Simulation summary

BaCrS2 in P4/nmm, (100) surface, 9.1 Å film by GGA-PBEsol → magnetic moment per atom 1.00 Bohr magnetons per atom
K2ScRuO6 in Fm-3m, Sc_Ru^×, supercell of 40 atoms by r²SCAN → mean outward relaxation of the nearest neighbours around the defect 0.147 Å, largest atomic shift in the host crystal 0.147 Å
Ba2Hf3O8 in C2/m, P_O (site 1 of 3), 1 of 16 replaced by r²SCAN → total spin moment per cell 1 μ_B, maximum local spin moment 0.341 μ_B
Tl2HgSe2 in Pbam, (0 1 0) slab, t_film = 11.4 Å by HSE → surface energy γ 0.17 J m-2
Sr2RhGa in R3m, (11-20) slab, t_film = 10.7 Å by GGA-PBEsol → density of states within about 0.2 eV of the Fermi energy 0.692 states/eV per atom
Cs3CrF6 in Fm-3m by HSE → magnetic moment per atom 0.30 Bohr magnetons per atom
La3Cu in Pnma by HSE → E_form -0.08 eV/atom
KCN in Cc, (0 1 0) slab, t_film = 10.9 Å by HSE12 → calculated min. direct gap 6.832 eV
BaNiF4 in Cmc2_1 by PET-OMat-S (machine-learned potential) → mean atomic volume 15.3 Å³/atom [expt.: volume 14.59 Å³/atom (296 K, diffraction)]
ordered Ga0.6Al0.4P in Imm2, (1 0 0) slab, t_film = 7.7 Å by r²SCAN → calculated min. direct gap 1.635 eV
Pb2CdSe3 in P-3m1, (10-10) slab, t_film = 3.6 Å by r²SCAN → E_vac − E_VBM 4.63 eV
ordered Sn0.5Si1.5GeC in Fmm2, (1 1 0) slab, t_film = 9.8 Å by HSE (remark: doubtful: it includes the strain energy of another functional's geometry) → surface energy γ 0.80 J m-2